Calculated properties

DFT (PBEsol) run on BaSrAg₄Ge₂Si₂ [Amm2], +3% biaxial strain in the (001) plane (remark: without LO-TO splitting) finished: top zone-centre optical mode = 310 1/cm
DFT (r2SCAN) run on CaP₂O₆ [C2/m] (remark: without LO-TO splitting) finished: top zone-centre optical mode = 1281 1/cm
hybrid DFT (HSE06) run on AuAlSe2 [I-42d] (remark: without LO-TO splitting) finished: top zone-centre optical mode = 353 1/cm
PET-OMAD-S (machine-learned potential) run on MgRh5 [R32] (remark: without LO-TO splitting) finished: top zone-centre optical mode = 323 1/cm
DFT (PBEsol) run on MgCd4Hg3S8 [P3m1] (remark: without LO-TO splitting) finished: top zone-centre optical mode = 355 1/cm
MEAM (force field) run on rocksalt TiC, +1.5% uniaxial strain along [110] (remark: without LO-TO splitting) finished: top zone-centre optical mode = 707 1/cm
DFT (r2SCAN) run on Sc3Al2AgSe8 [R3m] (remark: without LO-TO splitting) finished: top zone-centre optical mode = 336 1/cm
DFT (PBEsol) run on PoAlGaTe₄ [I4̄] (remark: without LO-TO splitting) finished: top zone-centre optical mode = 316 1/cm
MACE-MPA-0 (machine-learned potential) run on LaZrCo₂Sn₂ [P3̄m1] (remark: without LO-TO splitting) finished: top zone-centre optical mode = 196 1/cm
DFT (r2SCAN) run on Li₅Ag [P6̄2m] (remark: without LO-TO splitting) finished: top zone-centre optical mode = 375 1/cm
EAM (force field) run on Ti4Al3 [P6/mmm] (remark: doubtful: it relaxed to a cell whose proportions differ from the given one's by over 8%; without LO-TO splitting) finished: top zone-centre optical mode = 410 1/cm
DFT (PBEsol) run on TaPd [P4/nmm], +1.5% biaxial strain in the (001) plane (remark: without LO-TO splitting) finished: top zone-centre optical mode = 189 1/cm
DFT (r2SCAN) run on PdSi [P4/nmm] (remark: without LO-TO splitting) finished: top zone-centre optical mode = 357 1/cm
PET-OMat-S (machine-learned potential) run on L12-ordered Au₃Cu (remark: without LO-TO splitting) finished: top zone-centre optical mode = 152 1/cm
DFT (PBEsol) run on Ba₂OsBiO₆ [R3̄], at 3 GPa (remark: not the ground state; without LO-TO splitting) finished: top zone-centre optical mode = 735 1/cm
PET-OMat-S (machine-learned potential) run on K2Cs2SSe [P4mm] (remark: without LO-TO splitting) finished: top zone-centre optical mode = 189 1/cm
PET-OMat-S (machine-learned potential) run on Os₆AlSi [P4/mmm], on the lattice of Ni6AlSi (remark: without LO-TO splitting) finished: top zone-centre optical mode = 485 1/cm
PBE0 run on hexagonal Al₄SiC₄, +1% uniaxial strain along [1-100] (remark: without LO-TO splitting) finished: top zone-centre optical mode = 931 1/cm
DFT (r2SCAN) run on Sn3Ge2SiN8 [R3m] (remark: without LO-TO splitting) finished: top zone-centre optical mode = 803 1/cm
DFT (r2SCAN) run on Co2AlSi [Fm-3m] (remark: without LO-TO splitting) finished: top zone-centre optical mode = 377 1/cm
DFT (PBEsol) run on Al₄AsSb₃ [P4̄m2], +1% uniaxial strain along [100] (remark: without LO-TO splitting) finished: top zone-centre optical mode = 343 1/cm
hybrid DFT (HSE06) run on V2Sn [I4/mmm], +1% biaxial strain in the (100) plane (remark: without LO-TO splitting) finished: top zone-centre optical mode = 294 1/cm
DFT (PBEsol) run on alpha-PbO2-type MgF₂ (remark: without LO-TO splitting) finished: top zone-centre optical mode = 515 1/cm [observed: MgF2 (rutile, P42/mnm): highest zone-centre phonon = 511.2 cm⁻¹ (single crystal, 300 K, Raman spectroscopy)]
DFT (PBEsol) run on Sn₃Ge₈Pb [P3m1], -2.25% biaxial strain in the (11-20) plane (remark: without LO-TO splitting) finished: top zone-centre optical mode = 261 1/cm